Simulation summary

C15 YIr2 [Fd-3m]
functional: GGA-PBEsol
ΔEf: -0.79 eV per atom
measured: formation enthalpy -178.2 kJ/mol (powder, direct synthesis calorimetry at 1473 K)